## HfSnGe2O8 (I-4)
MACE-MPA-0 (machine-learned potential) results
shear modulus (Hill average): 71.77 GPa
Young's modulus (Hill average): 192.0 GPa
elastic constant C11: 388.8 GPa
elastic constant C12: 162.9 GPa
elastic constant C13: 122.1 GPa
elastic constant C33: 244.4 GPa

## rock-salt lead(II) selenide (Fm3̄m, No. 225)
LDA results
shear modulus (Hill average): 31.61 GPa
Young's modulus (Hill average): 80.17 GPa
elastic constant C11: 152.8 GPa
elastic constant C12: 10.05 GPa
elastic constant C44: 17.02 GPa
Poisson's ratio (Hill average): 0.268
measured: shear modulus = 25.3 GPa (rock salt, ultrasonic sound velocity), Young's modulus = 66.9 GPa (clausthalite), C11 = 123.7 GPa (300 K), C12 = 19.3 GPa (300 K), C44 = 16.42 GPa (rock salt, 195.8 K), Poisson's ratio = 0.291 (isotropic average of measured elastic constants)

## GaIn₅SSe₅ (P3m1, No. 156)
SevenNet-l3i5+D3(BJ) (machine-learned potential) results
shear modulus (Hill average): 12.13 GPa
Young's modulus (Hill average): 32.02 GPa
elastic constant C11: 64.87 GPa
elastic constant C12: 32.74 GPa
elastic constant C13: 12.19 GPa
elastic constant C33: 39.63 GPa

## CoCrTe4 (P21/c)
PET-OMat-S (machine-learned potential) results
shear modulus (Hill average): 55.67 GPa
Young's modulus (Hill average): 135.6 GPa
Poisson's ratio (Hill average): 0.217
longitudinal speed of sound in a polycrystal: 4.465 km/s
transverse speed of sound in a polycrystal: 2.683 km/s
elastic Debye temperature: 314.2 K

## Li₄O₄W (I4/m, No. 87)
MACE-MPA-0 (machine-learned potential) results
remark: doubtful: it relaxed to a cell whose proportions differ from the given one's by over 8%
shear modulus (Hill average): 43.72 GPa
Young's modulus (Hill average): 110.4 GPa
elastic constant C11: 134.9 GPa
elastic constant C12: 60.01 GPa
elastic constant C13: 51.81 GPa
elastic constant C33: 106.7 GPa

## AuLi₂P (Cmcm, No. 63)
PBE+D3(BJ) results
remark: doubtful: the cell is unstable against strain in DFT
shear modulus (Hill average): 19.90 GPa
Young's modulus (Hill average): 52.42 GPa
Poisson's ratio (Hill average): 0.317
longitudinal speed of sound in a polycrystal: 3.395 km/s
transverse speed of sound in a polycrystal: 1.758 km/s
elastic Debye temperature: 234.6 K

## ordered Sn₀.₁₂₅Ge₀.₁₂₅Si₀.₇₅ (R3m, No. 160)
GFN1-xTB (tight binding) results
shear modulus (Hill average): 36.89 GPa
Young's modulus (Hill average): 96.29 GPa
elastic constant C11: 136.2 GPa
elastic constant C12: 60.89 GPa
elastic constant C13: 52.63 GPa
elastic constant C33: 136.2 GPa

## AsGa₃PSb (P3m1, No. 156)
PBEsol results
shear modulus (Hill average): 38.62 GPa
Young's modulus (Hill average): 96.79 GPa
elastic constant C11: 120.8 GPa
elastic constant C12: 40.42 GPa
elastic constant C13: 32.16 GPa
elastic constant C33: 137.5 GPa

## vacancy-ordered double perovskite cesium hexaiodotellurate
PBE results
shear modulus (Hill average): 6.30 GPa
Young's modulus (Hill average): 16.38 GPa
elastic constant C11: 19.49 GPa
elastic constant C12: 10.71 GPa
elastic constant C44: 8.03 GPa

## HLaO (Fddd, No. 70)
PBE results
shear modulus (Hill average): 34.56 GPa
Young's modulus (Hill average): 91.08 GPa

## CGe₂Pb₂ (Cm, No. 8)
PET-OMAD-S (machine-learned potential) results
shear modulus (Hill average): 10.23 GPa
Young's modulus (Hill average): 27.68 GPa
Poisson's ratio (Hill average): 0.353
longitudinal speed of sound in a polycrystal: 2.339 km/s
transverse speed of sound in a polycrystal: 1.115 km/s
elastic Debye temperature: 131.2 K

## ordered Ta₀.₂₅Nb₀.₇₅N (Pmm2, No. 25)
PET-OMAD-S (machine-learned potential) results
shear modulus (Hill average): 174.1 GPa
Young's modulus (Hill average): 437.6 GPa

## Gd2EuO3 (Imm2)
MACE-MPA-0 (machine-learned potential) results
shear modulus (Hill average): 32.00 GPa
Young's modulus (Hill average): 84.40 GPa

## zinc-blende gallium(III) arsenide
GFN1-xTB (tight binding) results
shear modulus (Hill average): 29.40 GPa
Young's modulus (Hill average): 75.06 GPa
elastic constant C11: 83.68 GPa
elastic constant C12: 42.18 GPa
elastic constant C44: 37.13 GPa
Poisson's ratio (Hill average): 0.277
measured: shear modulus = 48.8 GPa (zincblende, isotropic polycrystal average), Young's modulus = 117 GPa, C11 = 118.77 GPa (β-ZnS type, single crystal, 298 K), C12 = 53.2 GPa, C44 = 59.4 GPa (at room temperature, on a single crystal), Poisson's ratio = 0.244 (isotropic average of measured elastic constants)

## Al₃N₈Y₅ (C2/m, No. 12)
PET-OMat-S (machine-learned potential) results
shear modulus (Hill average): 75.84 GPa
Young's modulus (Hill average): 184.2 GPa
Poisson's ratio (Hill average): 0.215
longitudinal speed of sound in a polycrystal: 6.392 km/s
transverse speed of sound in a polycrystal: 3.853 km/s
elastic Debye temperature: 540.1 K

## ordered Cd₀.₂₅Zn₀.₇₅S₀.₇₅Se₀.₂₅ (Cm, No. 8)
PET-MAD-S 1.6 (machine-learned potential) results
shear modulus (Hill average): 26.17 GPa
Young's modulus (Hill average): 69.46 GPa
Poisson's ratio (Hill average): 0.327
longitudinal speed of sound in a polycrystal: 4.699 km/s
transverse speed of sound in a polycrystal: 2.381 km/s
elastic Debye temperature: 284.7 K

## Ba₆O₂PbSn (Fm3̄m, No. 225)
PBE results
shear modulus (Hill average): 25.55 GPa
Young's modulus (Hill average): 61.84 GPa
elastic constant C11: 67.42 GPa
elastic constant C12: 19.66 GPa
elastic constant C44: 26.72 GPa
Poisson's ratio (Hill average): 0.210

## RbSe₆Te₂ (R3̄m, No. 166)
PET-MAD-S 1.6 (machine-learned potential) results
shear modulus (Hill average): 4.36 GPa
Young's modulus (Hill average): 12.29 GPa
elastic constant C11: 29.42 GPa
elastic constant C12: 19.21 GPa
elastic constant C13: 15.74 GPa
elastic constant C33: 43.31 GPa

## ordered GeS₀.₅Se₀.₅ (R3̄m, No. 166)
SevenNet-0 (machine-learned potential) results
shear modulus (Hill average): 32.45 GPa
Young's modulus (Hill average): 81.88 GPa
elastic constant C11: 100.8 GPa
elastic constant C12: 24.41 GPa
elastic constant C13: 47.28 GPa
elastic constant C33: 75.90 GPa

## Cs2NaBr3 (P-3m1)
PBEsol results
shear modulus (Hill average): 6.01 GPa
Young's modulus (Hill average): 15.80 GPa
elastic constant C11: 18.79 GPa
elastic constant C12: 10.01 GPa
elastic constant C13: 12.16 GPa

## Sr4RhTaO8 (C2/m)
PBEsol results
shear modulus (Hill average): 75.96 GPa
Young's modulus (Hill average): 192.7 GPa

## TiAs (titanium monoarsenide) (Fm3̄m, No. 225)
PET-OMAD-S (machine-learned potential) results
shear modulus (Hill average): 64.83 GPa
Young's modulus (Hill average): 165.0 GPa
elastic constant C11: 281.6 GPa
elastic constant C12: 40.74 GPa
elastic constant C44: 41.70 GPa
Poisson's ratio (Hill average): 0.273

## AgCl₂Na (P4/mmm, No. 123)
MACE-MPA-0+D3(BJ) (machine-learned potential) results
shear modulus (Hill average): 12.37 GPa
Young's modulus (Hill average): 33.30 GPa
elastic constant C11: 50.97 GPa
elastic constant C12: 34.04 GPa
elastic constant C13: 22.41 GPa
elastic constant C33: 63.73 GPa

## ordered Sn₀.₂Si₀.₈C (I4̄, No. 82)
PET-MAD-S 1.6 (machine-learned potential) results
shear modulus (Hill average): 158.9 GPa
Young's modulus (Hill average): 374.4 GPa
elastic constant C11: 372.7 GPa
elastic constant C12: 85.37 GPa
elastic constant C13: 122.4 GPa
elastic constant C33: 337.3 GPa